r²SCAN gives NaAgAs₂S₄ in P1 a volume of 22 Å³/atom.
HSE06 predicts that K₃AuSn₄ intermetallic in Pmmn has a theoretical band gap of 0.8 eV.
r²SCAN predicts that CoPd3 in P63/mmc has a largest atomic moment of 2.36 μB, a magnetisation of 0.67 T, a size of the spin polarisation at Fermi level of 75 % and a lead of parallel spins over the best other order of 11 meV per magnetic atom. In experiments on CoPd3 (alloy, Fm-3m), the ordered moment is 2 μB (for Co, neutron diffuse scattering). In experiments on CoPd3 (phase not stated), the saturation moment per atom is 0.84 μB.
r²SCAN gives CsBa2Co2F9 in R3m a formation energy of -3.2 eV/atom.
r²SCAN predicts that NpMoB₄ (neptunium molybdenum boride) in Cmmm has a formation energy of -0.6 eV/atom.
r2SCAN+rVV10 gives RbFeTe₂ (rubidium iron telluride) in C2/m a magnetic moment of 0.0 μB/atom.
r2SCAN+rVV10 predicts that CsK₂Bi intermetallic in P6₃mc has a volume of 48 Å³/atom.
r²SCAN gives Li₂NbCoAs₂ (lithium niobium cobalt arsenide) in P-4m2 a magnetic moment of 0.0 μB/atom.
r2SCAN+rVV10 predicts that Ba3P14 in C2 has an energy above competing phases of 90 meV/atom.
HISS predicts that YHfF₇ (yttrium hafnium fluoride) in Ama2 has a theoretical band gap by HISS of 10.35 eV and a theoretical excess of the least direct gap over the band gap by HISS of 0.00 eV.
r2SCAN+rVV10 gives VNi₂Be₃Si (vanadium nickel beryllium silicide) in P4/nmm a magnetic moment of 0.0 μB/atom.
r2SCAN with spin-orbit coupling predicts that SrAu2S2 in I41/amd has a spin splitting at the valence edge in r2SCAN of 0.000 meV, a Rashba coefficient of the valence edge in r2SCAN of 0.00 eV Å, a spin splitting at the conduction edge in r2SCAN of 0.000 meV, a Rashba coefficient of the conduction edge in r2SCAN of 0.00 eV Å and a valley splitting of the valence edge in r2SCAN of 0.000 meV.
PBE predicts that Tb2PdAl3 in Pmna has a formation energy of -0.7 eV/atom.
HSE06 gives ZnSnSb2 in I-42d a theoretical least direct gap of 0.58 eV. Measurements on ZnSnSb2 (I-42d) find a band gap of 0.4 eV (chalcopyrite).
r2SCAN+rVV10 predicts that rock-salt NpTe has a shear modulus of 31 GPa and a Young's modulus of 80 GPa.
r²SCAN predicts that monoclinic LaNbO₄ has a bulk modulus of 102 GPa. Experimentally, it has a bulk modulus of 111 GPa.
r²SCAN gives CoSi(PO₄)₂ in C2 a magnetic moment of 0.0 μB/atom.
r²SCAN gives SiNH in Pmn2₁ a volume of 11 Å³/atom.
r2SCAN+rVV10 predicts that BaFe₂Se₃ (barium iron selenide) in Amm2 has a largest atomic moment of 3.17 μB, a magnetisation of 0.00 T and a lead of parallel spins over the best other order of -173 meV per magnetic atom. In the lab, BaFe2Se3 (orthorhombic Pnma) shows an ordered moment of 2.8 μB (powder, for Fe, neutron scattering).
r2SCAN+U+rVV10 predicts that TiCl₂F in I4₁md has a spin polarisation of a current along its best direction of 0.0 %, a largest altermagnetic splitting of 0.00 eV, a mean altermagnetic splitting of 0.000 eV and a lead of the best altermagnetic order over the best other of -0.2 meV per magnetic atom.
r²SCAN predicts that Heusler GdPd₂Sb has a density of 10.34 g/cm³, an energy above competing phases of 121 meV/atom, a cohesive energy of 4.55 eV/atom and a states at Fermi level of 0.31 per eV per atom.
r²SCAN gives KScW₂O₈ (potassium scandium tungsten oxide) in P-3m1 a bulk modulus of 37 GPa.
PBE predicts that NaReO₄ (sodium rhenium oxide) in F-43m has a shear modulus of 2 GPa and a Young's modulus of 7 GPa.
r²SCAN predicts that half-Heusler TiNiSb has a bulk modulus of 138 GPa.
r²SCAN gives ThIr₂P₂ (thorium iridium phosphide) in P4/nmm a formation energy of -1.1 eV/atom.
AFQMC on cohesion (against r2SCAN) gives Sr₄As₂O in I4/mmm a correction by AFQMC to the cohesive energy of -0.12 eV per atom.
r²SCAN predicts that VO(AsO₄) in Cc has a formation energy of -1.9 eV/atom.
r2SCAN+U gives MnTiO₄ (manganese titanium oxide) in P-42₁m a formation energy of -2.5 eV/atom.
r²SCAN gives IrOsSbTe₃ in P2₁ a magnetic moment of 0.0 μB/atom.
r²SCAN predicts that KNa₂Au₃As₂ (potassium sodium gold arsenide) in R-3m has a formation energy of -0.5 eV/atom.
r²SCAN gives Ti₂HgCBi₂ in P6₃/mmc a formation energy of -0.4 eV/atom.
r2SCANh gives K₃Rh intermetallic in Fm-3m a magnetic moment of 0.0 μB/atom.